Calculated properties

CaMgSe2 (space group No. 123) was studied in GLLB-SC, where its hole effective mass (harmonic mean over directions) equals 0.437 mₑ.
Within HSE, Ge2Nb2O7 (space group No. 12) is found to have an E_f of -2.05 eV atom⁻¹.
Within r²SCAN, HgBiOTe (space group No. 5) is found to have a mean radius of the first coordination shell around the tellurium site of 2.717 Å.
Au2SnGeTe4 (space group No. 42) (with the lattice vectors of Ag2SnGeTe4) was studied in SCAN+rVV10, where its electronic density of states near the Fermi level (within about 0.2 eV) equals 0.132 states/eV per atom.
Pt4Au (space group No. 166) was studied in GGA-PBEsol, where its calculated band gap Eg equals 0.00 eV.
Within optB88-vdW, Rb3LaBr6 (space group No. 12) is found to have a mean atomic volume of 42.3 Å³/atom.
Within GGA-PBEsol, TiV2MoO6 (space group No. 146) ((11-20) biaxial strain, ε = -1.2%) is found to have a lowest q = 0 optical phonon frequency ν_opt (minus sign if imaginary) of 140.8 cm^-1.
Within evGW0@r²SCAN, CsYIn2I4Br2 (space group No. 1) (+1% strain applied along the [001] axis) is found to have a calculated lowest direct bandgap of 4.176 eV.
Ti4Pt (space group No. 166) was studied in r²SCAN+SOC, where its E_f equals -0.49 eV atom⁻¹.
Al6P5As (space group P3m1) (at 0.5 GPa) was studied in r²SCAN, where its mean atomic volume equals 20.7 Å³/atom.
Within HSE, SrN3Br (space group No. 11) is found to have a calculated band gap Eg of 5.20 eV.
rock-salt lead telluride (space group No. 225) (ε = +3.6% along [111], all other strain components zero) was studied in r²SCAN+rVV10, where its energy difference ΔE with respect to the unstrained lattice equals 8.369 meV/atom and its stress along the uniaxial loading direction (positive for tension) equals 2.214 GPa.
As2SSe2 (space group No. 166) ((0001)-plane biaxial strain: -2.25%, cell clamped out of plane) was studied in PBE0-1/3, where its calculated lowest direct bandgap equals 1.645 eV.
Ga2Al (space group No. 123) was studied in rev-vdW-DF2, where its average vF equals 10.19 10⁵ m/s.
Within LC-ωPBE, ferroelectric LiNbO3 (space group R3c) (+2% biaxial strain in the (0001) plane) is found to have a calculated band gap Eg of 10.47 eV. In the lab, unstrained LiNbO3 (R3c) shows an optical gap of 3.85 eV (optical absorption).
Within MACE-MPA-0 (machine-learned potential), Mg2Bi2S4BrCl (space group No. 8) is found to have a mean atomic volume of 23.9 Å³/atom.